Computed values

Within DFT (r2SCAN), SnPb5Se4Te2 in Pm is found to have a calculated electronic band gap of 0.00 eV. Within DFT (r2SCAN), Na5PO4Te in P4/nmm (in the unit cell of Ag5PO4Te) is found to have a calculated electronic band gap of 3.83 eV. InGa6As7 in R3 was studied in hybrid DFT (HSE06), where its calculated electronic band gap equals 1.10 eV. MnCo8Pt2Pd in Amm2 was studied in hybrid DFT (HSE06), where its calculated electronic band gap equals 0.00 eV. CrCoPt2 in P4/mmm (+3% biaxial strain in the (001) plane) was studied in HSE12s (remark: doubtful: it relaxed to a cell whose proportions differ from the given one's by over 8%), where its calculated electronic band gap equals 0.00 eV. Within HSE06+D3, SiCl4 in I-43m is found to have a calculated electronic band gap of 7.23 eV. PbBaAs in P2_1/m was studied in hybrid DFT (HSE06), where its calculated electronic band gap equals 0.00 eV. Within r2SCAN-L, Sn4TeS7 in P3m1 (+1.5% biaxial strain in the (0001) plane) is found to have a calculated electronic band gap of 1.08 eV. Within BEEF-vdW, Ni3CoRu4 in Imm2 (at 20 GPa) is found to have a calculated electronic band gap of 0.00 eV. Within mBEEF, Ni2NpSi2 in I4/mmm is found to have a calculated electronic band gap of 0.00 eV. SnNiCu2 in P4/nmm (in the unit cell of Ag2NiSn) was studied in HSE12 (remark: doubtful: it relaxed to a cell whose proportions differ from the given one's by over 8%), where its calculated electronic band gap equals 0.00 eV. Al2GaSb3 in P3m1 was studied in r2SCAN0, where its calculated electronic band gap equals 1.92 eV. Within hybrid DFT (HSE06), ZnSiCl6 in R-3 is found to have a calculated electronic band gap of 3.69 eV. Within hybrid DFT (HSE06), GaPd5Zr in P4/mmm is found to have a calculated electronic band gap of 0.00 eV. CuNpSbO in P4/nmm ([110]–[001] shear strain: +1.8%) was studied in WC, where its calculated electronic band gap equals 0.00 eV. Within hybrid DFT (HSE06), WNb7 in I4/mmm is found to have a calculated electronic band gap of 0.00 eV. Within HSEsol, MoNbC2 in P-6m2 is found to have a calculated electronic band gap of 0.00 eV. Nb2FeLaO7Cl in P4/mmm was studied in DFT (r2SCAN), where its calculated electronic band gap equals 0.00 eV. Within hybrid DFT (HSE06), LaCa3NP2 in Immm is found to have a calculated electronic band gap of 1.46 eV. Within hybrid DFT (HSE06), HgS in Pm-3m is found to have a calculated electronic band gap of 0.00 eV. Experimentally, HgS (P3221) has a band gap of 2.0 eV. Within MS2, Zn6Fe in Fm-3m (nonmagnetic calculation) is found to have a calculated electronic band gap of 0.00 eV. Within DFT (PBEsol), Pt6MoCr in P-6m2 is found to have a calculated electronic band gap of 0.00 eV. Within DFT (r2SCAN), Sr2Ca2AsBiO in I4mm (+1.5% (110) biaxial strain) is found to have a calculated electronic band gap of 1.32 eV. Within revPBE0, Mn2Al2BaO8 in P-3 is found to have a calculated electronic band gap of 3.24 eV. CdSn4S2Te3 in I4/mmm (on the lattice of PbSn4S2Te3) was studied in BEEF-vdW, where its calculated electronic band gap equals 0.00 eV. Within HSE06+D3(BJ), TaSeS in P-3m1 is found to have a calculated electronic band gap of 0.00 eV. When TaSeS (phase not stated) is measured, the band gap is 0 eV (a metal, no gap). Within PBEsol+DMFT, GaNiZr4N2 in P-6m2 (+1.5% (0001) biaxial strain) is found to have a calculated electronic band gap of 0.00 eV. Zn3Pb2S5 in R3m was studied in hybrid DFT (HSE06), where its calculated electronic band gap equals 1.45 eV. Zn2CdSe2Te in P3m1 was studied in r2SCAN0, where its calculated electronic band gap equals 1.72 eV. Sn2LaKO6 in I-42m (+2% (001) biaxial strain) was studied in HSE06@PBE, where its calculated electronic band gap equals 3.01 eV. Sn3Be2Se3Te2 in R3m (at 4 GPa) was studied in DFT (r2SCAN), where its calculated electronic band gap equals 0.00 eV. ZnNiCl6 in R-3 (in the unit cell of NiCuCl6) was studied in PBEsol+DMFT, where its calculated electronic band gap equals 0.59 eV.